With DFT-PBE, we obtain for rhombohedral InGaNAs (space group R3m) (at 2 GPa) a calculated bandgap of 0.0 eV.

With HSE06@PBE, we obtain for trigonal magnesium cadmium telluride (MgCd2Te3) (space group P3m1) (+2% biaxial strain in the (0001) plane) a calculated bandgap of 1.7 eV.

With revPBE, we obtain for Ca2ScNbO6 (space group P4/mmm) a calculated bandgap of 1.4 eV.

Calculations on orthorhombic iron cobalt boride (FeCoB2) (space group Pmc21) (-1.2% biaxial strain in the (001) plane) with vdW-DF-C09 yield a calculated bandgap of 0.0 eV.

Calculations on rhombohedral Ni-Ru compound Ni3Ru (space group R-3m) with DFT-r2SCAN yield a calculated bandgap of 0.0 eV.

Calculations on trigonal Eu-Mg-Bi compound EuMg2Bi2 (space group P-3m1) (+1.6% biaxial strain in the (0001) plane) with DFT (LDA) yield a calculated bandgap of 0.0 eV. Measurements on unstrained EuMg2Bi2 (P-3m1) find a band gap of 0.3 eV (powder, thermal gap from Arrhenius fit of intrinsic resistivity).

Calculations on tetragonal barium zirconium oxide (BaZrO3) (space group I4/mcm) (-1.5% uniaxial strain along [001]) with GW (G₀W₀@PBEsol) yield a calculated bandgap of 4.8 eV. In the lab, unstrained BaZrO3 (perovskite, Pm-3m) shows a band gap of 5.0 eV (powder, optical spectroscopy).

Calculations on ZrTiO4 (space group P-4m2) with DFT (LDA) yield a calculated bandgap of 2.3 eV. As measured, ZrTiO4 (alloy, Pbcn) has a band gap of 3.65 eV (diffuse reflectance at room temperature).

Calculations on monoclinic ordered Sc0.8Ga0.2N (space group C2/m) (-1% biaxial strain in the (100) plane) with DFT-PBE yield a calculated bandgap of 0.4 eV.

Calculations on hexagonal indium gallium aluminum nitride (InGaAl2N4) (space group P-6m2) (at 4 GPa) with r2SCAN+D3(BJ)-ATM+SOC yield a calculated bandgap of 1.9 eV.

Calculations on orthorhombic In3P2As (space group Imm2) with DFT-PBEsol yield a calculated bandgap of 0.2 eV.

With HSE06@PBE, we obtain for MgCdZnS3 (space group P3m1) (-1.2% biaxial strain in the (0001) plane) a calculated bandgap of 2.6 eV.

With LAK, we obtain for tetragonal Ru-Co-Al compound RuCoAl (space group I4mm) a calculated bandgap of 0.0 eV.

With DFT-PBEsol, we obtain for HfTaNb2C4 (space group Cmmm) a calculated bandgap of 0.0 eV.

With PBE0@PBE, we obtain for rhombohedral ordered Mg0.5Zn0.5O (space group R-3m) (+4.5% uniaxial strain along [0001]) a calculated bandgap of 4.5 eV. When Mg0.5Zn0.5O (alloy) is measured, the band gap is 4.5 eV (film).

With DFT-HSE06, we obtain for NaFeN (space group P63mc) a calculated bandgap of 1.1 eV.